[DFT-r2SCAN] AlIn₂GaO₆ (space group P6̄m2): lowest Γ-point phonon frequency excluding acoustic modes (imaginary reported as negative) = 91.57 cm^-1, lattice thermal conductivity parallel to c (300 K) = 19.12 W m-1 K-1
[DFT-HSE06] In₄NP₃ (space group Cm), using the In₄NAs₃ cell parameters: theoretical energy gap = 0.00 eV
[DFT-r2SCAN] KIn4 (space group I4/mmm): density of states N(E) averaged over approximately E_F ± 0.2 eV = 0.264 states/eV per atom, directionally averaged bare plasma frequency = 4.628 eV, in-plane Drude plasma frequency = 5.356 eV, ħω_p,c = 2.622 eV, direction-averaged resistivity scaling figure of merit (ρ_0λ) = 24.02 10⁻¹⁶ Ω m², resistivity–mean free path product in the basal plane = 18.14 10⁻¹⁶ Ω m²
[optB88-vdW] YMgAl (space group Imma): ΔH_f = -0.32 eV/atom
[DFT-r2SCAN] HfZr₂TiO₈ (space group P4̄2m), -1% isotropic strain within the (100) plane: c-axis length = 5.012 Å, density ρ = 6.933 g cm⁻³, mean nearest-neighbour distance = 1.985 Å, shortest Zr nearest-neighbour distance = 2.083 Å, maximum first-shell Zr–neighbour separation r_max = 2.336 Å, strain perpendicular to the (100) plane = 0.799 %
[DFT-HSE06] TaZn₆Al (space group P4/mmm): ΔH_f = 0.04 eV/atom
[rVV10] SnZnSe₂ (space group R3m), at 1 GPa: average volume per atom = 27.5 Å3/atom
[DFT-r2SCAN] Cs₃RbAu₂P₂ (space group Pm): average volume per atom = 34.3 Å3/atom
[DFT (LDA)] CdZn₄S₅ (space group R3m): ΔH_f = -0.87 eV/atom
[DFT-HSE06] Fr2CsCuF6 (space group Fm-3m): highest spin magnetic moment among all atomic sites = 1.297 μB, Poisson's ratio (Voigt–Reuss–Hill average) = 0.355, isotropic aggregate V_P = 2.784 km/s, transverse wave speed c_T in a polycrystalline solid = 1.320 km/s, Debye temperature (elastic) = 159.5 K
[DFT-HSE06] ZrNbV4 (space group F-43m): density of states N(E) averaged over approximately E_F ± 0.2 eV = 1.449 states/eV per atom
[DFT (LDA)] AgHg₂BSe₄ (space group Pmn2₁) (remark: doubtful: it includes the strain energy of another functional's geometry): ΔH_f = -0.10 eV/atom
[PBEsol+DMFT] Rb₃Cr₃Te₅S (space group Cm): theoretical energy gap = 0.70 eV
[DFT-PBEsol] CaMgAu₂Si (space group I4̄m2), using the CaMgAu₂Al cell parameters: density of states N(E) averaged over approximately E_F ± 0.2 eV = 0.535 states/eV per atom, directionally averaged bare plasma frequency = 5.279 eV, in-plane Drude plasma frequency = 5.245 eV, ħω_p,c = 5.345 eV, direction-averaged resistivity scaling figure of merit (ρ_0λ) = 11.84 10⁻¹⁶ Ω m², resistivity–mean free path product in the basal plane = 11.51 10⁻¹⁶ Ω m²
[DFT-HSE06] hexagonal Ni₃In, +4.5% isotropic strain within the (112̄0) plane: theoretical energy gap = 0.00 eV; vs measured: unstrained Ni3In (P63/mmc): band gap 0 eV (a metal, no gap)
[DFT-r2SCAN] V₁₀InGa (space group C2/m): density of states N(E) averaged over approximately E_F ± 0.4 eV = 0.901 states/eV per atom
[rigid-ion Morse (force field)] TiO₂ (space group P3₂21): average volume per atom = 19.2 Å3/atom; vs measured: TiO2 (P42/mnm): volume 10.41 Å³/atom (diffraction)
[PET-OMAD-S (machine-learned potential)] Al4NP2Bi (space group Pmm2): lowest Γ-point phonon frequency excluding acoustic modes (imaginary reported as negative) = 55.40 cm^-1
[DFT-HSE06] BeZn3Se4 (space group Pm): theoretical energy gap = 2.92 eV
[DFT-PBEsol] Na2CdSnSe2S2 (space group C2): electron effective mass m* = 0.25 mₑ
[DFT-PBEsol] YInAl₂N₄ (space group I4̄): lowest Γ-point phonon frequency excluding acoustic modes (imaginary reported as negative) = 162.6 cm^-1, average high-frequency dielectric constant = 6.249, long-wavelength index of refraction (isotropic average) = 2.500, Δn (n_e − n_o) = -0.059
[r2SCAN+SOC] MgNbPt₂ (space group P4/mmm) (remark: doubtful): density of states N(E) averaged over approximately E_F ± 0.2 eV = 0.393 states/eV per atom
[DFT-HSE06] Mg₅CdS₂Se₂Te₂ (space group P1): theoretical energy gap = 2.59 eV
[DFT-r2SCAN] Pt₂Zn₄AlSi (space group P6̄m2): lattice constant a = 4.185 Å, c-axis length = 8.032 Å, density ρ = 9.632 g cm⁻³, mean nearest-neighbour distance = 2.525 Å